formula; symmetry; theory; result; observed
AgBiS2 (silver bismuth sulphide); P3_121, #152; hybrid DFT (HSE06); calculated minimum direct band gap 1.85 eV; -
Ba3Si2O4Te3; R3m, #160; HSEsol; "calculated minimum direct band gap 2.80 eV; density 5.13 g/cc; energy relative to the most stable decomposition products 154 meV atom⁻¹"; -
PtCs3H; Pm-3m, #221; hybrid DFT (HSE06); calculated minimum direct band gap 1.88 eV; -
In2AuCuSe4; P-42m, #111; hybrid DFT (HSE06); calculated minimum direct band gap 1.38 eV; -
TcMoF7; Cmmm, #65; r²SCAN+U; calculated minimum direct band gap 1.60 eV; -
Ti2O9P2; I4/mmm, #139; DFT (r2SCAN); calculated minimum direct band gap 3.38 eV; -
FeGe2Se5; C222_1, #20; DFT (r2SCAN); calculated minimum direct band gap 0.86 eV; -
KLi5P2; R-3m; hybrid DFT (HSE06); calculated minimum direct band gap 1.65 eV; -
BC4N; P3m1, #156; hybrid DFT (HSE06); "calculated minimum direct band gap 5.97 eV; density 3.55 g/cc"; -
FeNiCuTl2S4; P4_222, #93; HSE06+D3; "calculated minimum direct band gap 1.48 eV; density 5.99 g/cc"; -
InLi2RbBr4; Amm2, #38; hybrid DFT (HSE06); calculated minimum direct band gap 4.29 eV; -
WTe2 (tungsten(IV) telluride); R3m, #160; hybrid DFT (HSE06); calculated minimum direct band gap 1.45 eV; -
CoRbO2; I-42d, #122; DFT (r2SCAN); calculated minimum direct band gap 0.26 eV; -
BaSrHg2O4; P2/m; HSEsol; "calculated minimum direct band gap 3.65 eV; density 6.72 g/cc; energy relative to the most stable decomposition products 10 meV atom⁻¹"; -
BeGeN2; Pna2_1, #33; DFT (r2SCAN); calculated minimum direct band gap 4.07 eV; BeGeN2 (Pmc21): band gap 4.9 eV (powder, diffuse reflectance)
S2O2Cl6; P2/c, #13; r²SCAN+D4; calculated minimum direct band gap 3.08 eV; -
ThNiSn; F-43m; hybrid DFT (HSE06); calculated minimum direct band gap 0.62 eV; -
Pt2NiK2S4; Fmmm, #69; hybrid DFT (HSE06); calculated minimum direct band gap 1.96 eV; -
ScCuSrSe3; Cmcm, #63; hybrid DFT (HSE06); calculated minimum direct band gap 1.84 eV; -
PdCs2I4Br2; I4/mmm, #139; hybrid DFT (HSE06); calculated minimum direct band gap 0.46 eV; -
In2CuLiSe4; I-4, #82; hybrid DFT (HSE06); calculated minimum direct band gap 1.53 eV; In2CuLiSe4 (alloy, I-42d): band gap 1.5 eV
MgPb2F6; I4/mmm, #139; PBE0; "calculated minimum direct band gap 6.94 eV; density 7.44 g/cc; energy relative to the most stable decomposition products 27 meV atom⁻¹"; -
SnZnAg2Te4; I-42m, #121; hybrid DFT (HSE06); calculated minimum direct band gap 0.42 eV; -
BaAg2SiSe4; I-42m; hybrid DFT (HSE06); "calculated minimum direct band gap 1.97 eV; density 5.46 g/cc; energy relative to the most stable decomposition products -22 meV atom⁻¹"; density 5.631 g/cm³ (tetragonal, calculated from X-ray cell)